{"formula": "β-Ti", "xc": "PBE+SOC", "near-Fermi-level density of states (DOS, window half-width ≈ 0.2 eV) [states/eV per atom]": 2.316, "mean magnitude of the group velocity on the Fermi surface [10⁵ m/s]": 2.966}
{"formula": "ordered Sb2Se1.5Te1.5", "sg": "Pmn2_1, orthorhombic", "case": "ε_biax = +0.5% in the (010) plane", "xc": "PBE+D3(BJ)", "a [Å]": 4.134, "b lattice parameter [Å]": 12.05, "cell parameter along the c axis [Å]": 11.64, "density ρ [g/cm3]": 6.341, "avg. NN distance rNN [Å]": 2.787, "shortest Sb–neighbor distance in the first coordination shell [Å]": 2.640}
{"formula": "L21 CrFe2Al", "xc": "DFT-r2SCAN", "near-Fermi-level density of states (DOS, window half-width ≈ 0.2 eV) [states/eV per atom]": 1.175, "mean magnitude of the group velocity on the Fermi surface [10⁵ m/s]": 2.331, "spin polarization near EF [%]": -16.79, "maximum local spin moment [Bohr magnetons]": 2.485}
{"formula": "Cd3MnAs2I2", "sg": "P3m1, trigonal", "case": "+2% [1-100] uniaxial strain, lateral dimensions fixed", "xc": "DFT-PBE", "maximum local spin moment [Bohr magnetons]": 4.864}
{"formula": "ordered SnS1.5Se0.5", "case": "nanosheet", "xc": "DFT (LDA)", "remark": "doubtful: the cells may differ in a second way, such as a distortion that only some of them made, so their differences needn't come from the stated change", "IP [eV]": 6.7}
{"formula": "Zr2Nb3C2N3", "sg": "I4mm, tetragonal", "xc": "MACE-MPA-0 (machine-learned potential)", "enthalpy of formation [eV/atom]": -1.1}
{"formula": "GaBAsP", "sg": "R3m", "case": "+1.5% uniaxial strain along [1-100], other dimensions held", "xc": "HSE06@PBE", "calculated direct band gap [eV]": 1.841}
{"formula": "ordered Hf0.5Zr0.5O2", "sg": "I4_1/a, tetragonal", "case": "uniaxial [001] strain of +1%", "xc": "DFT-r2SCAN", "hole eff. mass (directional harmonic avg.) [mₑ]": 1.298, "elastic strain energy [meV per atom]": 0.865, "uniaxial stress (+ tensile, − compressive) [GPa]": 2.923}
{"formula": "rock-salt KBr", "sg": "Fm-3m, cubic", "measured": "band gap 7.4 eV", "xc": "DFT-HSE06", "calculated direct band gap [eV]": 5.456}
{"formula": "LaYO3", "sg": "P3m1, trigonal", "xc": "MACE-MPA-0 (machine-learned potential)", "elastic constant C11 [GPa]": 185.9, "elastic constant C12 [GPa]": 132.7, "elastic constant C13 [GPa]": 80.82, "elastic constant C33 [GPa]": 138.8, "elastic constant C44 [GPa]": 62.39}
{"formula": "CaB6", "sg": "Pm-3m, cubic", "measured": "formation enthalpy -28.6 kcal/mol (298 K)", "xc": "DFT-r2SCAN", "enthalpy of formation [eV/atom]": -0.5}
{"formula": "SnAl7", "sg": "P4/mmm, tetragonal", "xc": "DFT-PBEsol", "density ρ [g/cm3]": 3.625, "avg. NN distance rNN [Å]": 2.854, "a [Å]": 5.966, "cell parameter along the c axis [Å]": 3.959, "mean distance d_avg of the 12 nearest atoms from the Sn site [Å]": 2.977}
{"formula": "SnSi5", "sg": "Imm2, orthorhombic", "case": "under 0.5 GPa pressure", "xc": "DFT-PBEsol", "remark": "doubtful: the gap is so narrow that the bands may be inverted", "hole eff. mass (directional harmonic avg.) [mₑ]": 0.191}
{"formula": "HfPtSi2", "sg": "Pmn2_1, orthorhombic", "xc": "PET-MAD-S 1.6 (machine-learned potential)", "V/N [Å³/atom]": 15}
{"formula": "LaPd3Se4", "sg": "Pm-3n, cubic", "case": "ε_biax = -0.75% in the (110) plane", "xc": "DFT-PBE", "V/N [Å³/atom]": 22}
{"formula": "LaCuOSe", "sg": "P4/nmm, tetragonal", "case": "ε_biax = -2% in the (110) plane", "measured": "unstrained LaCuOSe (P4/nmm): volume 18.19 Å³/atom (diffraction)", "xc": "MACE-MPA-0 (machine-learned potential)", "V/N [Å³/atom]": 18}
{"formula": "BaPbTi2O6", "sg": "P4mm", "xc": "DFT-r2SCAN", "enthalpy of formation [eV/atom]": -3.0}
{"formula": "YNiSb", "sg": "F-43m, cubic", "measured": "volume 20.96 Å³/atom (diffraction)", "xc": "SevenNet-l3i5+D3(BJ) (machine-learned potential)", "V/N [Å³/atom]": 21}
{"formula": "PbSn3O4", "case": "nanosheet", "xc": "HSE06@PBE", "remark": "doubtful", "IP [eV]": 5.9}
{"formula": "LiPt4Au2Cd", "sg": "Pmmm", "xc": "DFT (LDA)", "a [Å]": 2.774, "b lattice parameter [Å]": 5.510, "cell parameter along the c axis [Å]": 8.028, "density ρ [g/cm3]": 17.51, "avg. NN distance rNN [Å]": 2.723}
{"formula": "YSc2N3", "sg": "P-3m1, trigonal", "xc": "PBEsol0", "remark": "doubtful: the step to a band edge, which was taken from another method's bands, may not hold here", "calculated E_gap [eV]": 1.5}
{"formula": "SnGeSiTe6", "sg": "Cc, monoclinic", "xc": "DFT-r2SCAN", "average first-shell bond length around the Te site [Å]": 2.592}
{"formula": "Ta2O5", "sg": "Pbam", "measured": "Ta2O5 (Amm2): band gap 4.0 eV (powder, diffuse reflectance)", "xc": "mBJ", "calculated direct band gap [eV]": 4.266}
{"formula": "ZrSiO4", "sg": "I-4m2, tetragonal", "case": "fixed ZrTiO4 cell", "xc": "DFT-PBE", "avg. NN distance rNN [Å]": 1.912, "mean distance d_avg of the 6 nearest atoms from the Si site [Å]": 1.926}
{"formula": "LuTaO4", "sg": "Pc, monoclinic", "xc": "MACE-MPA-0 (machine-learned potential)", "remark": "without LO-TO splitting", "ω_max(Γ) [cm-1]": 803}
{"formula": "In2GaAlN4", "sg": "P3m1, trigonal", "case": "uniaxial [0001] strain of -2.4%", "xc": "DFT-PBEsol", "a [Å]": 3.356, "cell parameter along the c axis [Å]": 10.68, "density ρ [g/cm3]": 6.096, "avg. NN distance rNN [Å]": 1.979, "shortest N–neighbor distance in the first coordination shell [Å]": 1.870, "maximum first-shell bond length around nitrogen [Å]": 2.164}
{"formula": "HfZr4O10", "sg": "I4/m", "case": "-1.5% biaxial strain in the (001) plane", "xc": "PET-OMat-S+D3(BJ) (machine-learned potential)", "V/N [Å³/atom]": 11}
{"formula": "PbHfH6", "sg": "C2/m, monoclinic", "xc": "RPBE", "enthalpy of formation [eV/atom]": 0.1}
{"formula": "VPtSi", "sg": "F-43m, cubic", "case": "fixed VCoSi cell", "xc": "DFT-PBEsol", "near-Fermi-level density of states (DOS, window half-width ≈ 0.2 eV) [states/eV per atom]": 0.836, "mean magnitude of the group velocity on the Fermi surface [10⁵ m/s]": 2.525, "spin polarization near EF [%]": 14.49, "Hill shear modulus [GPa]": 50.68, "Hill-averaged Young's modulus [GPa]": 146.2, "elastic constant C11 [GPa]": 473.6}
{"formula": "GeBiSbTe4", "sg": "C2/m", "case": "-2% biaxial strain in the (001) plane", "xc": "DFT-PBE", "maximum first-shell bond length around bismuth [Å]": 3.332, "strain perpendicular to the (001) plane [%]": 2.187}
{"formula": "Mg2Co3Ni3C2", "sg": "P4mm, tetragonal", "xc": "PET-OMat-S (machine-learned potential)", "compression modulus [GPa]": 181}
{"formula": "CuCrGeO4", "sg": "P6222", "xc": "PBE+U", "a [Å]": 5.566, "cell parameter along the c axis [Å]": 13.20}